Computed values

At the DFT-r2SCAN level, an Ag substitutional on Cu (AgCu) (site 3 of 4) in ZnCu8Mg3 (Cm) (substituted fraction x = 1/24) shows a density of states within about 0.4 eV of the Fermi level of 0.359 states/eV per atom. According to DFT-r2SCAN, a (110) slab of YCaS2 (slab thickness ca. 11 Å, Miller indices {100} in the underlying cubic lattice, Sr substitution at the outermost Ca positions) (remark: doubtful) has a work function of 1.60 eV. According to DFT-HSE06, a neutral S monovacancy (VS) in MgBaS2O8 (R-3) (48-atom supercell) has a computed gap between filled and empty levels of 3.226 eV, a net spin moment of the cell of 6 μB and a largest spin moment on one atom of 1.459 μB. At the DFT-HSE06 level, the (110) surface of Ru2Ir3Zn (P4/mmm) (3.8 Å film) shows a computed band gap of 0.00 eV. According to SG4, Zr3Se2Te4 (P-3m1) has a density of states within about 0.4 eV of the Fermi level of 0.314 states/eV per atom. At the HISS level, Ta substituting for Co in Heusler MnCo2Si (Fm-3m) (1 in 16) shows a density of states within about 0.4 eV of the Fermi level of 0.240 states/eV per atom, a net spin moment of the cell of 42 μB and a largest spin moment on one atom of 3.679 μB. According to DFT-r2SCAN, V5Se4 (101) (I4/m) (film 6.2 angstroms in thickness) has a density of states within about 0.2 eV of the Fermi level of 0.615 states/eV per atom. According to HISS, RhYGe (110) (Pnma) (film 3.6 angstroms in thickness) (remark: doubtful: it includes the strain energy of another functional's geometry) has a surface energy of 1.61 J/m2. According to DFT-HSE06, In2Au2Pd3 (R-3m) has a density of states within about 0.4 eV of the Fermi level of 0.275 states/eV per atom. At the DFT-r2SCAN level, Al2InN3 (R3) shows a lattice constant a of 5.622 Å and a lattice constant c of 15.80 Å. At the r2SCAN+rVV10 level, Ga2CoTi6 (P-62m) shows a density of states within about 0.4 eV of the Fermi level of 1.091 states/eV per atom. At the DFT-PBEsol level, SrAs (100) (Immm) (film 6.9 angstroms in thickness) shows a surface energy of 0.70 J/m2. According to DFT-HSE06, Fr2SbAs2 (C2/m) has a volume of 46.2 Å³/atom. According to MS2, a neutral native H interstitial (H_{i}) in RhSrKH6 (F-43m) (vs. pure elements, 36 atoms/cell) (remark: doubtful: it includes the strain energy of another functional's geometry) has a defect formation energy of 1.53 eV. At the DFT-PBEsol level, Zr2MnIn2S6 (C2/m) (remark: not the ground state) shows a lowest optical phonon at the zone centre (negative if imaginary) of 45.52 cm⁻¹. According to DFT-PBEsol, SnCoTi (010) (Pnma) (film 8.1 angstroms in thickness) has a work function of 4.14 eV. As measured, CuInSe2 (I-42d) has a bulk modulus of 62 GPa (chalcopyrite). At the DFT-r2SCAN level, chalcopyrite CuInSe2 (I-42d) shows a bulk modulus of 61 GPa. Experimentally, undoped CdAgKS2 (alloy, P-3m1) has a band gap of 1.92 eV (diffuse reflectance). At the r2SCAN+SOC level, a neutral Cd monovacancy (VCd) in CdAgKS2 (P2/c) (30-atom supercell) shows a computed widest gap near the Fermi level of 1.997 eV and a computed gap between filled and empty levels of 1.997 eV. According to DFT-HSE06, CrScO4 (110) (I4_1/amd) (film 7.2 angstroms in thickness) has a largest spin moment on one atom of 1.602 μB. According to r2SCAN+rVV10, the (110) surface of Fe3Co2Pd (P4/mmm) (7.7 Å film) has a density of states within about 0.2 eV of the Fermi level of 0.540 states/eV per atom, a spin polarisation near the Fermi level of -56.14 % and a largest spin moment on one atom of 3.268 μB. At the WC level, Al4TaTi (010) (Cmcm) (film 6.1 angstroms in thickness) shows a density of states within about 0.2 eV of the Fermi level of 0.512 states/eV per atom. At the DFT-r2SCAN level, GaTlO2 (010) (Ima2) (film 4.0 angstroms in thickness) shows a computed band gap of 2.59 eV. According to LMBJ, MgSrBaSi2O7 (P2_1) (remark: doubtful) has a hole mass (harmonic mean over directions) of 6.364 m_e. In the lab, Sn (I41/amd) shows a volume of 27.05 Å³/atom (diffraction). At the DFT-r2SCAN level, Sn (Cmcm) shows a volume of 38.1 Å³/atom.